DFT results

Formula  Symmetry  Case  Method  Remark  Mean atomic volume [Å^3/atom]  expt.
Ba3InO  Pm-3m  -  LAK  -  35.0  -
Ga2AlP3  I-4m2  +3% biaxial strain in the (001) plane  GFN1-xTB (tight binding)  -  22.7  -
Cd2SO  #26  -  DFT (PBEsol)  -  20.1  -
Cu2HgGeSe3Te  Cm  -  PET-OMAD-S (machine-learned potential)  -  24.0  -
L12 Al3Ti  #221  -0.5% uniaxial strain along [110]  revTPSS  -  15.3  -
NiAs-type AlAs  P63/mmc  -  GFN1-xTB (tight binding)  doubtful: it relaxed to a cell whose proportions differ from the given one's by over 8%  16.7  AlAs (F-43m): volume = 22.67 Å³/atom (diffraction)
ZnSiSb2  #122  -  DFT (PBEsol)  -  27.0  -
AgGaSTe  I212121  -  PET-MAD-S 1.6 (machine-learned potential)  -  25.7  -
Nb4C3  #139  -  r2SCAN+D3(BJ)  -  12.5  -
ScAu4Zn3  P4/mmm  -  r2SCAN+SOC  -  16.5  -
Mg2HgS2Te  #156  -  r2SCAN meta-GGA  -  26.9  -
Mo2AlRh  P4/mmm  -  optB88-vdW  -  15.0  -
K3Cu3As2  R-3m  -  PET-OMAD-S (machine-learned potential)  -  23.7  -
InSbSe  #6  -  SCAN+rVV10  -  33.2  -
CaNbP2  R-3m  -  r2SCAN+SOC  -  19.4  -
Ag2NaCl3  #139  -  HSEsol  -  20.8  -